crystal  symmetry  system  method  remark  result  measured
triclinic Ag2Zn2In2Se5S  P1, No. 1  -  DFT-r2SCAN  -  highest phonon frequency at q = 0 for the cell used in the calculation 299.9 cm^-1; ΔE_mix vs. Cm AgZnInS3 and Cm AgZnInSe3 3.511 meV atom⁻¹  -
rhombohedral NaScPb2O6 (sodium scandium lead oxide)  R3, No. 146  -  DFT-r2SCAN  -  calculated energy band gap 1.31 eV  -
hexagonal CaHOBr  P63mc, No. 186  using the SrHOBr cell parameters  PBEsol+D3(BJ)  -  average high-frequency dielectric constant 3.061; orientationally averaged refractive index in the long-wavelength limit 1.750; ne − no -0.019  -
2-MnP4  P-1, No. 2  +2% equibiaxial strain in (010), other strain components zero  DFT-r2SCAN  without LO-TO splitting  highest phonon wavenumber at q = 0 (without LO–TO splitting) 501 cm^-1  -
orthorhombic MgAgTe2 (magnesium silver telluride)  Amm2, No. 38  -  DFT-PBEsol  -  Poisson's ratio νH in the Hill approximation 0.312; isotropic aggregate VP 2.945 km s⁻¹; polycrystalline shear wave velocity 1.540 km s⁻¹; θD^el 174.9 K  -
orthorhombic K2MgH3F  Immm, No. 71  P = 4.5 GPa  r2SCAN+D4  -  minimum optical phonon frequency ω_min at the Γ point (imaginary modes negative) 127.3 cm^-1; average high-frequency dielectric constant 2.694; orientationally averaged refractive index in the long-wavelength limit 1.641  -
cubic intermetallic RuAgZn2  Fm-3m, No. 225  -  DFT-HSE06  -  formation energy 0.00 eV/atom  -
anti-CdI2-type Ta2C  -  +0.8% isotropic strain within the (11-20) plane  DFT (LDA)  -  V/N 13.6 Å³/atom  unstrained Ta2C (P-3m1): volume = 13.77 Å³/atom (293 K, diffraction)
rhombohedral CdLa2VO6 (cadmium lanthanum vanadium oxide)  R-3, No. 148  using the MgLa2VO6 cell parameters  DFT-PBEsol  -  net magnetic moment μ 0.10 Bohr magnetons per atom  -
CdI2-type HfSe2  -  -  rVV10  -  highest phonon frequency at q = 0 for the cell used in the calculation 206.2 cm^-1  -
cubic Mo6AlGe (molybdenum aluminum germanide)  Pm-3, No. 200  -  DFT-PBEsol  doubtful  ΔE_mix vs. Pm-3n Mo3Ge and Pm-3n Mo3Al -11.02 meV atom⁻¹  -
HfW2VC4  P4/mmm  -  PET-MAD-S 1.6 (machine-learned potential)  without LO-TO splitting  highest phonon wavenumber at q = 0 (without LO–TO splitting) 731 cm^-1  -
rhombohedral MgZn3S2Te2  R3m, No. 160  -  DFT-PBEsol  -  conduction-band effective mass 0.13 m₀  -
monoclinic In2AlGaSe4 (indium aluminum gallium selenide)  C2, No. 5  -  DFT-PBEsol  -  compression modulus 9 GPa  -
AgGeSeS2  C2/m  -  HSE06+D3(BJ)  -  DOS within ~0.4 eV of EF 0.330 states/eV per atom  -
Sr2PdTeO6  C2/m  -  DFT (LDA)  -  formation energy -2.17 eV/atom  -
monoclinic SrZrPb2O7 (strontium zirconium lead oxide)  C2, No. 5  -  optB88-vdW  doubtful: it includes the strain energy of another functional's geometry  formation energy -2.09 eV/atom  -
tetragonal Al3NAs2  I-4m2, No. 119  -  DFT-PBEsol  without LO-TO splitting  highest phonon wavenumber at q = 0 (without LO–TO splitting) 486 cm^-1  -
cubic intermetallic Ru3Ga  Fm-3m, No. 225  -  r2SCAN+rVV10  -  calculated energy band gap 0.00 eV  -
tetragonal KAgC2 (potassium silver carbide)  P4/mmm, No. 123  -2.25% isotropic strain within the (110) plane  DFT-HSE06  -  calculated minimum direct energy gap 3.516 eV; E_strained − E_unstrained 13.19 meV atom⁻¹; direction-averaged in-plane stress σip (positive for tension) -4.040 GPa  -
triclinic CuMg2As2O8  P-1, No. 2  -  MACE-MPA-0 (machine-learned potential)  -  minimum optical phonon frequency ω_min at the Γ point (imaginary modes negative) 108.9 cm^-1  -
zinc-blende BeS  -  -  rVV10  -  V/N 14.6 Å³/atom  -
MgCd2Se3  P-3m1  on the lattice of MgCd2S3  DFT-HSE06  -  calculated energy band gap 1.08 eV  -
triclinic Ag4Zn2Si2Se3S5  P1, No. 1  -  evGW@r2SCAN  -  calculated minimum direct energy gap 2.892 eV  -
tetragonal intermetallic CaNiGa6  P4/mmm, No. 123  -  BLYP  doubtful: it includes the strain energy of another functional's geometry  formation energy -0.24 eV/atom  -
A15 V3Au  -  -  DFT-r2SCAN  without LO-TO splitting  highest phonon wavenumber at q = 0 (without LO–TO splitting) 240 cm^-1  -
tetragonal intermetallic VPdPt2  P4/mmm, No. 123  -  SCAN  doubtful: it includes the strain energy of another functional's geometry  ΔE_mix vs. Pm-3m VPt3 and Pm-3m VPd3 -28.80 meV atom⁻¹  -
orthorhombic intermetallic NbVCu8  Cmmm, No. 65  -  PET-OMat-S (machine-learned potential)  -  V/N 12.7 Å³/atom  -
chalcopyrite AgInTe2  -  +2.25% strain along the [110] axis, no transverse cell relaxation  r2SCAN+rVV10  -  E_strained − E_unstrained 3.428 meV atom⁻¹; uniaxial stress (tension positive) 1.439 GPa  -
rhombohedral intermetallic Sr2NiCu  R3m, No. 160  -  DFT-PBEsol  -  formation energy -0.05 eV/atom  -
rhombohedral KCa2InBr6 (potassium calcium indium bromide)  R3, No. 146  -  DFT-HSE06  -  V/N 35.7 Å³/atom  -
La2PdCuAl4  Amm2  -  PET-MAD-S 1.6 (machine-learned potential)  -  Voigt–Reuss–Hill shear modulus 35.38 GPa; Hill Young's modulus EH 91.64 GPa; Poisson's ratio νH in the Hill approximation 0.295; isotropic aggregate VP 4.695 km s⁻¹; polycrystalline shear wave velocity 2.531 km s⁻¹; θD^el 305.4 K  -